Simulation summary

## silver lithium titanium sulfide (Ag2Li2TiS4) (I-42m, no. 121)
LDA results
formation energy: -0.96 eV per atom

## Bi2Se2Te (I4/mmm, no. 139)
HSEsol results
volume: 29.0 Å³ per atom
observed: Bi2Se2Te (R-3m): volume = 29.43 Å³/atom (diffraction)